SevenNet-l3i5 (machine-learned potential) gives monoclinic hafnium oxide (P2$_1$/c) a formation energy of -3.56 eV/atom. As measured, it has a formation enthalpy of -1144.7 kJ/mol (monoclinic, 298 K).

DFT (PBEsol) predicts that monoclinic Al$_2$GaSb$_2$As (Cm) has a volume of 26.8 Å³/atom.

PET-OMAD-S+D3(BJ) (machine-learned potential) gives tetragonal BiNaSSe (I4$_1$md) (remark: without LO-TO splitting) a highest zone-center phonon frequency of 228 cm-1.

DFT (PBE) predicts that MnFe2Ni2 (I4mm) (-1% uniaxial strain along [001]) has a mean transverse strain of 0.377 %.

DFT (PBE) gives monoclinic HfSi$_3$O$_8$ (C2) (uniaxial [001] strain of -0.8%) an energy relative to the unstrained cell of 0.240 meV/atom and a uniaxial stress, positive in tension of -0.275 GPa.

PBEsol+D3 gives a nanosheet of gallium selenide (GaSe) (+1.5% in-plane biaxial strain) (remark: without LO-TO splitting) a highest zone-center phonon frequency of 313 cm-1.

PET-MAD-S 1.6 (machine-learned potential) predicts that trigonal Zn$_2$GeS$_3$ (P3m1) (remark: doubtful: it includes the strain energy of another functional's geometry) has a formation energy of -0.64 eV/atom.

DFT (PBE) gives wurtzite zinc sulfide (+2% biaxial strain in (0001), no Poisson relaxation) a mean distance to the nearest neighbour of 2.383 Å, a shortest distance from Zn to its first shell of neighbours of 2.383 Å and a longest distance from Zn to its first shell of neighbours of 2.393 Å.

DFT (PBE) gives rhombohedral Ru$_2$N (R-3m) (applied [0001]–[1-100] shear of +5.4%) a theoretical band gap of 0.00 eV.

PET-OMAD-S (machine-learned potential) predicts that wurtzite beryllium telluride has a volume of 22.1 Å³/atom.

DFT (PBEsol) gives NaMgAlSe3 (C2/c) a volume of 23.6 Å³/atom.

DFT (PBEsol) gives rhombohedral ordered Sr$_{0.5}$Ca$_{0.5}$O (R-3m) (uniaxial [0001] strain of -2.4%) a hole mass (harmonic mean over directions) of 0.827 m_e.

DFT (PBEsol) gives monoclinic ZrHfCo$_4$Si$_4$ (C2/m) (-1% (010) biaxial strain) a volume of 12.9 Å³/atom.

PBE+D3(BJ) predicts that monoclinic Re$_2$Mo$_2$S$_5$Se$_3$ (Pm) has a volume of 17.9 Å³/atom.

WC predicts that PbRuO3 (Pm-3m) (remark: doubtful) has a net magnetic moment of 0.30 μB/atom.

hybrid DFT (HSE06) gives rutile germanium dioxide (+2.25% (001) biaxial strain) a theoretical band gap of 2.57 eV. When unstrained GeO2 (rutile, P42/mnm) is measured, the band gap is 4.68 eV.

DFT (PBEsol) predicts that rhombohedral Sn$_2$BiLiO$_6$ (R3) (P = 6 GPa) has a hole mass (harmonic mean over directions) of 1.570 m_e.

PET-MAD-S 1.6 (machine-learned potential) predicts that AuSb2 (Fm-3m) has a volume of 26.5 Å³/atom. In experiments on it, the volume is 24.57 Å³/atom (diffraction).

Stillinger-Weber (force field) predicts that a nanosheet of tungsten ditelluride (WTe$_2$) (-0.8% in-plane uniaxial strain perpendicular to the shortest lattice vector) has an energy relative to the unstrained cell of 0.620 meV/atom and a uniaxial stress, positive in tension of -0.675 N/m.

r2SCAN+rVV10 gives orthorhombic Hg$_4$PbSe$_5$ (Imm2) a theoretical band gap of 0.77 eV.

DFT (PBEsol) predicts that orthorhombic La$_2$Se$_2$HI (Pmm2) (+2% biaxial strain in (100), no Poisson relaxation) has an energy relative to the unstrained cell of 5.001 meV/atom and a mean in-plane stress, positive in tension of 1.451 GPa.

DFT (PBE) gives wurtzite lithium chloride a theoretical band gap of 5.88 eV. When LiCl (phase not stated) is measured, the band gap is 9.4 eV (minimum gap).

PBE+U predicts that orthorhombic Fe$_2$MnB$_2$O$_6$ (Pnnm) has a volume of 10.4 Å³/atom.

DFT (r2SCAN) gives orthorhombic Ti$_3$NbO$_8$ (Pmm2) (+4.5% (100) biaxial strain) a density of states within about 0.4 eV of the Fermi level of 0.522 states/eV per atom, an energy relative to the unstrained cell of 42.86 meV/atom and a mean in-plane stress, positive in tension of 8.381 GPa.

DFT (PBEsol) predicts that cubic lanthanum ferrite (LaFeO$_3$) (Pm-3m) has a volume of 11.0 Å³/atom. Experimentally, LaFeO3 (Pnma) has a volume of 12.14 Å³/atom (275 K, diffraction).

DFT (PBEsol) predicts that a sheet of GeSn3O4 (remark: doubtful) has an ionization energy of 5.31 eV.

MACE-MPA-0 (machine-learned potential) gives orthorhombic In$_2$ScN$_3$ (Cmc2$_1$) (uniaxial [001] strain of +1%) an energy relative to the unstrained cell of 0.600 meV/atom and a uniaxial stress, positive in tension of 1.240 GPa.

rev-vdW-DF2 predicts that monoclinic NiFeCl$_4$ (C2/m) (uniaxial [010] strain of -0.8%) has a longest distance from Cl to its first shell of neighbours of 2.441 Å and a mean transverse strain of 0.212 %.

DFT (LDA) predicts that ilmenite-type magnesium metasilicate has a shear modulus (Hill average) of 133.7 GPa, a Young's modulus (Hill average) of 332.2 GPa, an elastic constant C11 of 461.8 GPa, an elastic constant C12 of 155.3 GPa and an elastic constant C13 of 88.28 GPa. Experiment gives MgSiO3 (R-3) a shear modulus of 132 GPa (single crystal, Brillouin spectroscopy at room conditions), a C11 of 472 GPa (ilmenite, single crystal), a C12 of 168 GPa (ilmenite structure, 298 K) and a C13 of 78 GPa (single crystal, Brillouin spectroscopy at room conditions). Experiment gives MgSiO3 (phase not stated) a Young's modulus of 90 GPa (ceramic).

SCAN predicts that tetragonal RuSi$_2$ (I4/mmm) (remark: doubtful: it includes the strain energy of another functional's geometry) has an energy relative to the fluorite structure of 59.10 meV/atom.

DFT (PBE) predicts that tetragonal GaPtCu$_6$ (P4/mmm) (-1% (110) biaxial strain) has a strain normal to the (110) plane of 1.026 %.

DFT (PBEsol) gives monoclinic ordered Si$_{0.5}$Ge$_{0.5}$ (Cm) (applied [010]–[001] shear of +3%) a theoretical band gap of 0.35 eV. In experiments on Si0.5Ge0.5 (alloy, amorphous), the optical gap is 1.45 eV (film, hydrogenated a-Si,Ge:H, about 50 at.% Ge, glow discharge, Tauc plot).